Compound  Symmetry  System  expt.  Method  Remark  Highest phonon wavenumber at q = 0 (without LO–TO splitting) [cm⁻¹]
delafossite CuInO2  -  biaxially strained by -1% in the (10-10) plane  unstrained CuInO2 (3-layer polytype, R-3m): highest zone-centre phonon 678 cm⁻¹ (powder, Raman)  DFT (PBEsol)  without LO-TO splitting  673
SiGe  Ama2  -  Si0.5Ge0.5 (diamond-type random alloy, Fd-3m): highest zone-centre phonon 490 cm⁻¹ (film, 300 K, Raman scattering)  Tersoff (force field)  without LO-TO splitting  497
Ga4TeSe3  P3m1  ε_[11-20] = +1.5%, uniaxial  -  rVV10  without LO-TO splitting  278
CsKF2  P4/mmm  -  -  PBE+D3  without LO-TO splitting  197
ZrC  P63/mmc  -  -  DFT (r2SCAN)  without LO-TO splitting  615
BaPbZrHfO6  Pmmm  -  -  MACE-MPA-0 (machine-learned potential)  without LO-TO splitting  747
GeSi7  P-4m2  -3% biaxial strain in the (001) plane  -  DFT (PBE)  without LO-TO splitting  516
TiMoN2  P4/mmm  -  -  DFT (PBEsol)  without LO-TO splitting  525
Rb2LuAgI6  Fm-3m  -  -  DFT (PBEsol)  without LO-TO splitting  142
CaF2  Fm-3m  ε = +1.5% along [110], all other strain components zero  unstrained CaF2 (fluorite, Fm-3m): highest zone-centre phonon 320 cm⁻¹ (Raman spectroscopy)  PBE+D3(BJ)  without LO-TO splitting  317
CuPt-ordered Ga2PAs  -  -  -  DFT (PBE)  without LO-TO splitting  337
CaCdCl4  -  two-dimensional crystal, uniaxial strain ε_yy = -3%, y in-plane and ⊥ shortest lattice vector  -  PET-OMat-S (machine-learned potential)  without LO-TO splitting  264